[LDA] YAl3O6 (R3), -1.2% uniaxial strain along [0001]: mean transverse strain ε_trans = 0.231 %
[GFN1-xTB (tight binding)] ordered Ge₀.₂₅Si₀.₇₅ (R3m), +1.5% biaxial strain in the (0001) plane (remark: without LO-TO splitting): highest Γ-point phonon frequency = 418 1/cm [lab value: Ge0.25Si0.75 (diamond-type random alloy, Fd-3m): highest zone-centre phonon = 502 cm⁻¹ (film, 300 K, Raman scattering)]
[MACE-MPA-0 (machine-learned potential)] orthorhombic NiGe (Pnma), -1.2% biaxial strain in the (001) plane: E(ε) − E(0) = 2.243 meV atom⁻¹, avg. in-plane stress (+ = tension) = -2.215 GPa
[optB88-vdW] TiNbAl₆ (C2/m): density of states within about 0.2 eV of the Fermi energy = 0.343 states/eV per atom
[PBEsol] K₂TaBiO₆ (Fm3̄m): electron band mass = 0.26 mₑ
[PBE+D3(BJ)] kesterite-type CZTS, -1% biaxial strain in the (001) plane: E(ε) − E(0) = 0.865 meV atom⁻¹, avg. in-plane stress (+ = tension) = -0.720 GPa
[revPBE] In₄GaAlN₆ (Cm), +1% uniaxial strain along [001]: calculated band-gap energy = 0.31 eV
[r2SCAN] VSi (Fm3̄m): density of states within about 0.2 eV of the Fermi energy = 0.914 states/eV per atom, Fermi-surface average of vF = 3.967 10⁵ m/s, shear modulus (VRH average) = 26.53 GPa, Young's modulus (Voigt–Reuss–Hill average) = 75.03 GPa, C11 = 315.9 GPa, C12 = 60.69 GPa
[PBEsol] Ga2NAs (P3m1): ρ = 5.709 g/cc, average nearest-neighbor distance = 2.114 Å, lattice parameter a = 3.588 Å, lattice parameter c = 11.91 Å, average distance from the N site to its 4 nearest neighbors = 2.084 Å
[PBEsol] yttrium niobate (P2₁/c), +2.4% biaxial strain in the (001) plane: mean atomic volume = 13.3 Å3/atom [lab value: unstrained YNbO4 (C2/c): volume = 12.22 Å³/atom (diffraction)]
[MACE-MPA-0 (machine-learned potential)] sodium hydrogen selenate (P2₁/c): E_form = -1.23 eV per atom [lab value: NaHSeO4 (phase not stated): formation enthalpy = -821.4 kJ/mol, or -1.2162 eV/atom (298 K)]
[AM05] CuInO2 (P63/mmc): calculated lowest direct band-gap energy E_dir = 0.716 eV
[PBEsol] TiSiC₂ (P3m1), +2% biaxial strain in the (0001) plane: mean atomic volume = 11.9 Å3/atom
[PBEsol] HfNb2MoN4 (P2/m), +3% biaxial strain in the (001) plane: longest Nb–X distance (X = first-shell neighbor) = 2.252 Å, out-of-plane strain ε⊥ for the (001) orientation = -1.416 %
[PBE] Ca₂BiTaO₆ (Pmm2): calculated band-gap energy = 1.72 eV
[PBEsol] Sn₄ZnSe₅ (I4/mmm), at 2 GPa: density of states within about 0.2 eV of the Fermi energy = 0.112 states/eV per atom